Calculated properties

NbMo2Se4Te2 [Cm] by r²SCAN => density of states within about 0.2 eV of the Fermi level 0.500 states/eV per atom
orthorhombic Co2MgSi [Immm] by HSE => Poisson's ratio (Hill average) 0.218, longitudinal speed of sound in a polycrystal 7.595 km/s, transverse speed of sound in a polycrystal 4.560 km/s, elastic Debye temperature 674.0 K
triclinic Y6BiP2Te3 [P-1], neutral missing yttrium atom (next to 1 Bi, 2 P and 3 Te), 36-atom cell, from the pure elements by r²SCAN => formation energy 2.58 eV
monoclinic Co5Al6 [C2/m], platinum substituting for cobalt (14-fold site), 1 in 15 by HSE => substitution energy -1.31 eV
hexagonal MgMoN2 [P6_3/mmc], lanthanum substituting for molybdenum, 1 in 8 by r²SCAN => lattice constant a 2.988 Å, lattice constant c 10.55 Å, mean distance from the doped site to its 6 nearest neighbours 2.320 Å, change in volume per atom 5.753 %
tetragonal VNbO4 [I-4m2], nitrogen substituting for oxygen (next to 1 Nb and 2 V), 1 in 20 by GGA-PBEsol => spin polarisation near the Fermi level 69.71 %, net spin moment of the cell 6.042 μB, largest spin moment on one atom 1.275 μB
orthorhombic perovskite yttrium orthoscandate, iron substituting for scandium, 12.5% Fe by r²SCAN (remark: doubtful: two programs disagree under PBEsol) => net spin moment of the cell 5 μB, largest spin moment on one atom 4.056 μB
orthorhombic Sr4Pd8Bi3Sb [Fmm2] by r²SCAN+SOC => density of states within about 0.4 eV of the Fermi level 0.446 states/eV per atom
Ga4PAs3 [P3m1], neutral P-on-Ga antisite (site 7 of 8), 48-atom cell, from the pure elements by GGA-PBEsol => formation energy 2.31 eV
D03 Fe3Ga [Fm-3m], tin substituting for iron (next to 4 Fe and 4 Ga), 1 in 24 by r²SCAN => spin polarisation near the Fermi level -50.79 %, net spin moment of the cell 58.64 μB, largest spin moment on one atom 2.741 μB
BaThP2O8 [C2/c], Ge substituting for P, 1 in 8 by LC-ωPBE (remark: doubtful) => calculated widest gap near the Fermi level 8.012 eV
HfPdGe [P63mc], neutral Ge-on-Pd antisite, 36-atom cell, from the pure elements by r²SCAN => formation energy 2.63 eV
orthorhombic Mg2YAu(1 0 0) slab [Cmcm], 10.9 Å film by GGA-PBEsol => surface energy 1.13 J/m2
tetragonal HfTaNb(1 0 0) slab [I4mm], 8.4 Å film by r²SCAN => work function 3.37 eV
monoclinic AuTe2Cl(0 1 0) slab [Cm], 4.0 Å film by GGA-PBEsol => surface energy 0.35 J/m2
tetragonal RuPt2(0 0 1) slab [I4/mmm], 17.5 Å film by HISS => density of states within about 0.2 eV of the Fermi level 0.814 states/eV per atom
trigonal HfPd2O6 [P-31m] by SG4 => volume 11.0 Å³/atom
orthorhombic Zr3CoSi2(0 0 1) slab [Pnma], 10.3 Å film by r²SCAN+rVV10 => density of states within about 0.2 eV of the Fermi level 0.769 states/eV per atom
face-centered tetragonal indium metal, gold substitutional, 1 in 32 by rMS-RPBEl => density of states within about 0.4 eV of the Fermi level 0.421 states/eV per atom
monoclinic Ga2Al2P3Sb [C2], neutral antisite phosphorus on the aluminum sublattice, 32-atom cell by r²SCAN => net spin moment of the cell 0.004 μB, largest spin moment on one atom 0.000 μB
K2LiAlH6 [Fm-3m] by HSE => calculated band gap 3.49 eV
MoCrAs4 [Cm] by rMS-RPBEl (remark: doubtful: it includes the strain energy of another functional's geometry) => formation energy -0.19 eV/atom
monoclinic La4As2SbBi [P2/m], strontium substituting for lanthanum (next to 3 As, 2 Bi and 1 Sb), 1 in 16 by r²SCAN => substitution energy 1.14 eV
orthorhombic Ga2Al3P3Sb2(1 0 0) slab [Imm2], 8.1 Å film by r²SCAN => ionization potential 5.47 eV
cubic Cr23C6 [Fm-3m], calcium substituting for chromium (12-fold site), 1 in 23 by HSE => density of states within about 0.4 eV of the Fermi level 0.465 states/eV per atom
Sc10Sb3Te3 [P-62m], In substituting for Sc (next to 3 Sb, 2 Sc and 3 Te), 1 in 20 by r²SCAN => density of states within about 0.4 eV of the Fermi level 0.746 states/eV per atom
trigonal TaMoS2Se2 [P3m1], neutral antisite molybdenum on the selenium sublattice (site 1 of 4), 36-atom cell by r²SCAN+rVV10 => density of states within about 0.4 eV of the Fermi level 0.451 states/eV per atom
monoclinic Mg4Ni2PdCu [C2/m] by MACE-MPA-0 (machine-learned potential) => volume 15.1 Å³/atom
orthorhombic germanium monoselenide (GeSe) [Imm2], (1 0 0) surface, 11.3 Å film by DFT-LDA => ionization potential 5.34 eV [experimental value: GeSe (orthorhombic layered, Pnma): ionisation energy 5.12 eV ((100) face, UPS)]
Ba5Bi2O2 [P4/mmm], neutral O vacancy, 36-atom cell by EV93 (remark: doubtful: the moment doesn't fit the electron count, so bands are partly filled on this k-mesh) => calculated gap between filled and empty levels 0.000 eV
KNbO3 [P4mm] by GGA-PBEsol (remark: doubtful: a reported test of magnetic order or of stability may not show what is said of it) => lattice constant a 3.970 Å, lattice constant c 4.066 Å [experimental value: a = 3.996, c = 4.063 Å (tetragonal perovskite, powder neutron diffraction)]
tetragonal BaCaZn(1 1 0) slab [P4/mmm], 8.2 Å film by GGA-PBEsol => work function 2.70 eV